First-principles data

K2H2Te (C2/c, monoclinic); HSE06; K_0 14 GPa
MgVO3 (Cmcm, orthorhombic), -1% biaxial strain parallel to (010); HSE06; largest on-site spin moment 0.716 μ_B; median optical transition energy 9.915 eV
CaPb3Ge2O8 (C2, monoclinic), +1% strain applied along the [010] axis; GGA-PBEsol; strain energy per atom 0.479 meV per atom; uniaxial stress (tension positive) 0.998 GPa
MgHg3Se3Te (Amm2, orthorhombic); r²SCAN; unit-cell parameter a 4.417 Å; b-axis length 8.815 Å; lattice parameter c 12.44 Å; mass per unit volume 6.792 g/cm^3; mean NN distance 2.673 Å
Mg3WO6 (R3, rhombohedral); GGA-PBEsol; calculated E_gap 3.30 eV
Ag3AlF8 (C222, orthorhombic), +2% strain along the [100] axis, no transverse cell relaxation; r²SCAN; mean NN distance 1.953 Å; shortest F–neighbor distance in the first coordination shell 1.792 Å; d_max from F to its first coordination shell 2.118 Å
PuCo2Si2 (Fmmm, orthorhombic), +1.5% strain applied along the [100] axis; r²SCAN; total magnetic moment per atom 0.01 μ_B/atom
PSF3 (Pmn21), at 2 GPa; vdW-DF-cx; harmonic mean of the directional hole effective masses 1.832 m₀
CoNiV2Sb4 (P-3m1), +1.5% biaxial strain in the (0001) plane; PET-OMAD-S (machine-learned potential); strain energy per atom 3.743 meV per atom; average in-plane stress (σ_xx + σ_yy)/2 (tensile > 0) 2.253 GPa
YbPtAs (P-62m, hexagonal), external pressure of 6 GPa; r²SCAN (remark: doubtful: two programs disagree under PBEsol); DOS near E_F (about ±0.2 eV) 0.319 states/eV per atom
A15 Nb3Au, -0.75% strain applied along the [001] axis; PET-OMat-S (machine-learned potential); atomic volume 18.0 Å3/atom [observed: unstrained Nb3Au (Pm-3n): volume = 17.66 Å³/atom (diffraction)]
Sn4AtI7 (Cm); rVV10; heat of formation -0.85 eV/atom
Cs2BaCd2Te4 (C2/m, monoclinic); r²SCAN (remark: doubtful); harmonic mean of the directional hole effective masses 0.787 m₀
BaLa2O4 (Cmcm), +1.5% uniaxial strain along [100], other dimensions held; vdW-DF-C09; calculated E_g (direct) 2.630 eV
ZnFe2Se4 (C2/m, monoclinic); vdW-DF2; atomic volume 20.9 Å3/atom
BaNiPb2 (Cmcm), +0.5% uniaxial strain along [100]; HSE06; atomic volume 28.2 Å3/atom